[r²SCAN] WSi2 (space group Pnma), biaxially strained by +0.8% in the (001) plane: a-axis length = 6.118 Å, b lattice parameter = 3.367 Å, c = 8.328 Å, volumetric mass density = 9.292 g cm⁻³, mean NN distance = 2.506 Å, minimum first-shell distance around Si = 2.420 Å [lab value: unstrained WSi2 (MoSi2 type (C11b), I4/mmm): density 9.75 g/cm³ (X-ray density)]
[HSE06+D3] β-GaS (space group P63/mmc): a-axis length = 3.584 Å, c = 15.80 Å, volumetric mass density = 3.846 g cm⁻³, mean NN distance = 2.327 Å, minimum first-shell distance around S = 2.327 Å, longest S–X distance (X = first-shell neighbor) = 2.327 Å [lab value: a = 3.585 Å (GaS type), density 3.86 g/cm³ (hexagonal (lamellar))]
[r²SCAN] La3CuSnSe7 (space group P63): a-axis length = 10.77 Å, c = 6.368 Å, volumetric mass density = 5.982 g cm⁻³, mean NN distance = 2.585 Å [lab value: a = 10.721, c = 6.277 Å (hexagonal), density 6.1208 g/cm³ (hexagonal, calculated from X-ray cell)]
[r²SCAN] Zr4AsSe5 (space group C2/m), biaxially strained by -1.2% in the (001) plane: a-axis length = 16.38 Å, b lattice parameter = 3.770 Å, c = 7.747 Å, volumetric mass density = 5.916 g cm⁻³, mean NN distance = 2.668 Å, minimum first-shell distance around Zr = 2.651 Å
[r²SCAN] CrCoPt6 (space group P4mm), biaxially strained by +1% in the (001) plane: a-axis length = 3.925 Å, c = 7.684 Å, volumetric mass density = 17.98 g cm⁻³, mean NN distance = 2.737 Å, minimum first-shell distance around Cr = 2.753 Å, longest Cr–X distance (X = first-shell neighbor) = 2.775 Å
[r²SCAN] BaTiO3 (space group Amm2): a-axis length = 3.963 Å, b lattice parameter = 5.716 Å, c = 5.749 Å, volumetric mass density = 5.947 g cm⁻³, mean NN distance = 2.064 Å, minimum pair distance r_min around Ti sites = 1.852 Å [lab value: a = 3.99, b = 5.669, c = 5.682 Å (diffraction, on the paper's own axes); BaTiO3 (phase II): density 6.02 g/cm³ (calculated density, as from X-ray cell)]
[r²SCAN+D3(BJ)] TiSe5 (space group Cmcm), at 1 GPa: a-axis length = 3.546 Å, b lattice parameter = 13.14 Å, c = 12.05 Å, volumetric mass density = 5.239 g cm⁻³, mean NN distance = 2.487 Å, minimum first-shell distance around Se = 2.332 Å
[HSE06] Pb5CdSeTe5 (space group P3m1), biaxially strained by -1.6% in the (0001) plane: a-axis length = 4.444 Å, c = 22.42 Å, volumetric mass density = 8.077 g cm⁻³, mean NN distance = 3.143 Å, minimum first-shell distance around Pb = 3.087 Å, longest Pb–X distance (X = first-shell neighbor) = 3.253 Å
[r²SCAN+D3(BJ)] Ti2Pt2S6TeSe (space group P1): a-axis length = 6.632 Å, b lattice parameter = 6.891 Å, c = 6.899 Å, volumetric mass density = 6.051 g cm⁻³, mean NN distance = 2.388 Å
[r²SCAN] ScBi3Ru2O9 (space group C2/m), under an applied pressure of 15 GPa: a-axis length = 16.45 Å, b lattice parameter = 5.648 Å, c = 3.910 Å, volumetric mass density = 9.344 g cm⁻³, mean NN distance = 2.034 Å, minimum first-shell distance around Bi = 2.312 Å
[r²SCAN] SnB2TiO6 (space group R-3): a-axis length = 4.905 Å, c = 16.05 Å, volumetric mass density = 4.233 g cm⁻³, mean NN distance = 1.550 Å
[HSE06] BaCaMnO4 (space group I4mm), +0.5% [001] uniaxial strain: a-axis length = 3.794 Å, c = 12.89 Å, volumetric mass density = 5.306 g cm⁻³, mean NN distance = 2.074 Å, minimum first-shell distance around Ca = 2.441 Å, longest Ca–X distance (X = first-shell neighbor) = 2.904 Å
[HSE06] InGeP (space group P3m1), -0.75% biaxial strain in the (0001) plane: a-axis length = 4.081 Å, c = 10.19 Å, volumetric mass density = 4.936 g cm⁻³, mean NN distance = 2.462 Å, minimum first-shell distance around In = 2.524 Å, longest In–X distance (X = first-shell neighbor) = 2.655 Å
[r²SCAN] PbO2 (space group Pnma), -1.5% biaxial strain in the (010) plane: a-axis length = 7.979 Å, b lattice parameter = 3.565 Å, c = 5.558 Å, volumetric mass density = 10.05 g cm⁻³, mean NN distance = 2.207 Å, minimum first-shell distance around Pb = 2.206 Å [lab value: unstrained PbO2 (plattnerite, P42/mnm): density 9.375 g/cm³ (given as specific gravity)]
[GGA-PBEsol] Sc2FeIn (space group P4/mmm): a-axis length = 3.155 Å, volumetric mass density = 5.980 g cm⁻³, mean NN distance = 2.780 Å
[r²SCAN] CaFeNiSi2 (space group I-4m2): a-axis length = 3.885 Å, c = 9.920 Å, volumetric mass density = 4.676 g cm⁻³, mean NN distance = 2.425 Å, minimum first-shell distance around Si = 2.270 Å, longest Si–X distance (X = first-shell neighbor) = 2.609 Å